DFT results

tetragonal W3GeSi5 (I4mm)
functional: r²SCAN
volume: 13.7 Å³/atom

rhombohedral potassium tetrafluoromanganate(III) (KMnF4) (R-3)
functional: r2SCAN+U
energy of formation: -2.93 eV/atom

rhombohedral NaC2N3 (R32)
functional: r²SCAN
density: 1.95 g/cm³
energy above competing phases: 58 meV/atom
cohesive energy: 5.30 eV/atom

TmPt4In (F-43m)
functional: GGA-PBE
bulk modulus: 166 GPa

trigonal FeRh8 (P-3m1)
functional: GGA-PBE
net moment: 0.00 μB/atom

tetragonal Mn2Ni4ZnAl (P4/mmm)
functional: r²SCAN
density: 7.59 g/cm³
energy above competing phases: 1 meV/atom
cohesive energy: 4.16 eV/atom
states at Fermi level: 0.57 per eV per atom

triclinic PtSe2Br6 (P-1)
functional: r2SCAN+rVV10
energy of formation: -0.22 eV/atom

triclinic K2C7N10 (P1)
functional: HSE
calculated band gap: 2.75 eV

rhombohedral caesium tin chloride (CsSnCl3) (R3m)
functional: HSE
calculated band gap: 1.70 eV
experiment: CsSnCl3 (Pm-3m): optical gap 2.83 eV (at room temperature, by diffuse reflectance, on a powder)

monoclinic Na2HfSe3 (C2/m)
functional: r²SCAN
density: 5.39 g/cm³
energy above competing phases: -125 meV/atom
cohesive energy: 4.22 eV/atom

RhNbO4 (C2/m), no spin
functional: r²SCAN
density: 6.40 g/cm³
cohesive energy: 5.90 eV/atom

cubic LiCaBi (F-43m)
functional: r²SCAN
net moment: 0.00 μB/atom

tetragonal lithium perchlorate (LiClO4) (I41/amd)
functional: r²SCAN
energy of formation: -0.59 eV/atom
experiment: LiClO4 (Pnma): formation enthalpy -380 kJ/mol (single crystal)

RbCoO2 (Cmce)
functional: r2SCAN+rVV10
net moment: 0.00 μB/atom

rhombohedral NaScSe2 (R-3m)
functional: HSE
calculated band gap: 2.20 eV

monoclinic Mn6Ir2N (C2/m)
functional: r²SCAN
net moment: 0.87 μB/atom

D022 NbPd3 (I4/mmm)
functional: GGA-PBE
density: 10.97 g/cm³
energy above competing phases: -111 meV/atom
cohesive energy: 4.97 eV/atom
states at Fermi level: 0.50 per eV per atom

monoclinic AgLu2AuTe4 (P21)
functional: the learned potential PET-MAD, at its own relaxed structure and not DFT's
formation energy in a learned potential, at its own relaxed structures: -0.968 eV per atom
energy above rivals in a learned potential, at its own relaxed structures: 46 meV per atom

tetragonal Mg3Mn4Fe9As8 (P4mm)
functional: r²SCAN
largest atomic moment: 4.04 μB
magnetisation: 0.24 T
size of the spin polarisation at Fermi level: 66 %
lead of parallel spins over the best other order: -96 meV per magnetic atom

monoclinic CaSc2F8 (C2/m)
functional: HSE
calculated band gap: 8.13 eV

monoclinic NbReO4Cl4 (C2)
functional: r2SCAN+rVV10
exfoliation energy: 11.5 meV/Å²
depth of a free layer's lowest empty level below the vacuum's: 6.55 eV

Cs2CdVF6 (Fm-3m)
functional: r2SCAN+U
remark: the magnetic order is undecided
largest atomic moment: 2.31 μB
magnetisation: 0.21 T
lead of parallel spins over the best other order: 0.0 meV per magnetic atom

SrRh3Sn2 (P6/mmm)
functional: r²SCAN
energy of formation: -0.60 eV/atom

CdMnCr4S8 (F-43m)
functional: r²SCAN
net moment: 0.50 μB/atom

triclinic Cs3NiO2(CO3) (P-1)
functional: r2SCAN+U
volume: 23.2 Å³/atom

hexagonal Li8CoO6 (P63cm)
functional: r²SCAN
energy of formation: -1.86 eV/atom

wurtzite-derived Mg2SbN3
functional: HSE
calculated band gap: 2.77 eV

rhombohedral La2Ni11Sn6 (R-3m)
functional: r²SCAN
energy of formation: -0.19 eV/atom

rhombohedral beryllium diboride (BeB2) (R3m)
functional: PBE, from the elastic constants
longitudinal sound speed of a polycrystal: 11.89 km/s
shear sound speed of a polycrystal: 7.31 km/s
Debye temperature from the elastic constants: 1064 K
experiment: BeB2 (P6/mmm): longitudinal speed of sound 12.8 km/s (ceramic, contains a small amount of Be2B, sample density 2.25 g/cm3), transverse speed of sound 8.28 km/s (ceramic, contains a small amount of Be2B, sample density 2.25 g/cm3)

orthorhombic Gd2TeS2 (Immm)
functional: r²SCAN
net moment: 0.00 μB/atom

orthorhombic potassium tetrathioantimonate (K3SbS4) (Cmc21)
functional: G0W0 with the Bethe-Salpeter equation (from r2SCAN)
calculated optical gap by G0W0 and the Bethe-Salpeter equation: 3.36 eV
energy of the lowest direct exciton by G0W0 and the Bethe-Salpeter equation: 3.36 eV
calculated binding energy of the exciton that the optical gap counts: 0.98 eV

NaPtCd2 (Fm-3m)
functional: r²SCAN
density: 9.87 g/cm³
cohesive energy: 2.53 eV/atom
states at Fermi level: 0.33 per eV per atom